Simulation summary

At the DFT-PBEsol level, cobalt monosilicide in Pmmn, #59 shows a mean atomic volume of 11 Å³ per atom.
According to DFT-PBEsol, Co2PtPdCuSi in P-4m2, #115 (periodic 4/4 multilayer) has a mean atomic volume of 14 Å³ per atom.
At the DFT (LDA) level, La2AlFeO6 in Fm-3m, #225 (periodic 1/1 multilayer) (remark: doubtful) shows a mean atomic volume of 10 Å³ per atom.
At the MS-PBEl level, CeZrS4 in P4/nmm, #129 (periodic 2/2 multilayer) shows a mean atomic volume of 22 Å³ per atom.
At the DFT-r2SCAN level, Co2ZrSi2 in I4/mmm shows a mean atomic volume of 13 Å³ per atom.
At the DFT-PBEsol level, AgAuAl2 in P-1, #2 (periodic 2/2 multilayer) shows a mean atomic volume of 17 Å³ per atom.
At the DFT-r2SCAN level, NbIrCo2 in Ama2, #40 shows a mean atomic volume of 13 Å³ per atom.
As measured, NbPtSi (Pnma) has a volume of 15.00 Å³/atom (diffraction). According to HSE12, NbPtSi in Pnma, #62 has a mean atomic volume of 15 Å³ per atom.
At the DFT-PBEsol level, CsSnClBr2 in Amm2, #38 shows a mean atomic volume of 36 Å³ per atom.
According to DFT-PBEsol, Nb6GeSb in P-4m2, #115 (periodic 2/2 multilayer) has a mean atomic volume of 17 Å³ per atom.
According to DFT-PBEsol, Gd2Ir3Rh3C2 in R-3m, #166 (periodic 1/1 multilayer) has a mean atomic volume of 14 Å³ per atom.
According to DFT-PBEsol, AgCu in Cmmm, #65 has a mean atomic volume of 14 Å³ per atom.